InGaAl2O6 (Cm)
functional: MACE-MPA-0 (machine-learned potential)
bulk modulus: 150 GPa

Ag4ClI3 (P3m1)
functional: PBE+D3(BJ)
remark: without LO-TO splitting
highest zone-center phonon frequency: 196 cm⁻¹

orthorhombic Cs2Au2Br3Cl3 (No. 42)
functional: DFT (PBEsol)
mean electron effective mass: 0.13 electron masses

W3Mo5 (P2/m)
functional: r2SCAN meta-GGA
lattice constant a: 5.243 Å
lattice constant b: 4.480 Å
lattice constant c: 5.463 Å
density: 13.55 g/cm³
mean distance to the nearest neighbour: 2.731 Å
β of the conventional cell: 100.1 °

trigonal ordered Mg0.5Zn0.5O (No. 156), +2.4% uniaxial strain along [0001]
functional: HSE06@PBE
calculated band gap: 3.39 eV
experiment: Mg0.5Zn0.5O (alloy): band gap 4.5 eV (film, metastable solid solution)

rutile-type SiO2
functional: MACE-MPA-0+D3(BJ) (machine-learned potential)
volume: 8.0 Å³ per atom
experiment: volume 7.75 Å³/atom (diffraction)

orthorhombic CoCuSn8 (No. 21)
functional: DFT (PBE)
volume: 24.2 Å³ per atom

β-Ga2Se3 (No. 9), -1.5% biaxial strain in the (100) plane
functional: DFT (PBE)
longest distance from Se to its first shell of neighbours: 2.509 Å
strain normal to the (100) plane: 0.554 %

monoclinic FePS3 (No. 12), +0.75% biaxial strain in the (001) plane
functional: HSEsol
net magnetic moment: 0.80 μB per atom

monoclinic SbAsF6 (No. 6), +5.4% shear strain between [100] and [010]
functional: HSE06+D3(BJ)
calculated smallest direct gap: 6.347 eV

BaBi2Pb (P4/mmm)
functional: r²SCAN+rVV10
remark: doubtful
mean Fermi velocity: 6.375 10⁵ m/s

tetragonal Lu6ZnSnC2 (No. 123)
functional: PET-MAD-S 1.6 (machine-learned potential)
lowest optical phonon at the zone centre (negative if imaginary): 61.67 cm⁻¹

trigonal Ta2Nb5VN8 (No. 156), at 6 GPa
functional: r2SCAN meta-GGA
change in volume: -2.397 %

marcasite-type RuAs2
functional: DFT (PBE)
shear modulus (Hill average): 106.3 GPa
Young's modulus (Hill average): 258.1 GPa
Poisson's ratio (Hill average): 0.214
longitudinal speed of sound in a polycrystal: 6.007 km/s
transverse speed of sound in a polycrystal: 3.624 km/s

Zn5S3Se2 (I-4m2)
functional: DFT (PBEsol)
formation energy: -0.75 eV per atom

Co15Al4 (P4/mmm), -3% biaxial strain in the (001) plane, other dimensions held
functional: DFT (PBEsol)
mean distance to the nearest neighbour: 2.386 Å
shortest distance from Al to its first shell of neighbours: 2.432 Å
longest distance from Al to its first shell of neighbours: 2.469 Å

tetragonal Na2Zn2CSe (No. 99)
functional: PET-OMat-S (machine-learned potential)
remark: without LO-TO splitting
highest zone-center phonon frequency: 453 cm⁻¹

Mo3SnS8, freestanding sheet
functional: PBE+D3(BJ)
mean distance to the nearest neighbour: 2.413 Å
height between the outermost atoms: 8.921 Å
lattice constant a: 3.300 Å
lattice constant b: 6.025 Å
mean distance from the S site to its first shell of neighbours: 2.621 Å

monoclinic AuCuSn2 (No. 12)
functional: DFT (PBE)
lattice constant a: 22.55 Å
lattice constant b: 4.300 Å
lattice constant c: 5.344 Å
density: 9.572 g/cm³
mean distance to the nearest neighbour: 2.726 Å
β of the conventional cell: 90.01 °

tetragonal In3P2As (No. 119)
functional: GFN1-xTB (tight binding)
volume: 27.0 Å³ per atom

rhombohedral In (No. 166)
functional: DFT (PBEsol)
volume: 25.3 Å³ per atom
experiment: In (I4/mmm): volume 26.02 Å³/atom (diffraction)

monoclinic InAlO3 (No. 12), on the lattice of InGaO3
functional: DFT (PBEsol)
mean distance to the nearest neighbour: 1.958 Å
mean distance from the Al site to its 6 nearest neighbours: 2.006 Å

hexagonal ordered W0.5Mo0.5Co3 (No. 187)
functional: RPBE
remark: doubtful: it includes the strain energy of another functional's geometry
formation energy: -0.01 eV per atom

CuPt-ordered In0.5Al0.5P (No. 160), -2.4% biaxial strain in the (0001) plane
functional: DFT (PBEsol)
hole mass (harmonic mean over directions): 0.258 m_e
energy relative to the unstrained cell: 13.61 meV/atom
mean in-plane stress, positive in tension: -4.071 GPa